First-principles data

HSEsol gives Al2AsSb (space group P3m1, No. 156) a computed band gap E_g of 0.97 eV.
LDA gives RuCo4Si10 (space group Immm, No. 71) (+1.5% biaxial strain in the (001) plane, other dimensions held) a computed band gap E_g of 0.00 eV.
PBE gives NiAs-type molybdenum mononitride (space group P63/mmc, No. 194) (+1.5% shear strain between [0001] and [11-20]) a computed band gap E_g of 0.00 eV. As measured, unstrained MoN (P63mc) has a band gap of 0 eV (a metal, no gap).
PBEsol predicts that TaNb3N4 (space group P-6m2, No. 187) (-0.75% uniaxial strain along [0001]) has a computed band gap E_g of 0.00 eV.
r2SCAN predicts that SnGe9 (space group Imm2, No. 44) (-1% biaxial strain in the (100) plane) has a computed band gap E_g of 0.15 eV. Experiment gives Ge0.9Sn0.1 (alloy, Fd-3m) a smallest direct gap of 0.53 eV (film, 59 nm, 82 K, photovoltage spectroscopy).
HSE06@PBE predicts that SnSiO4 (space group C2/c, No. 15) has a computed band gap E_g of 4.43 eV.
MS2 gives SnCdSe2 (space group P4/mmm, No. 123) a computed band gap E_g of 0.00 eV.
r2SCAN gives Ga5PSb4 (space group P4/mmm, No. 123) (at 4.5 GPa) a computed band gap E_g of 0.00 eV.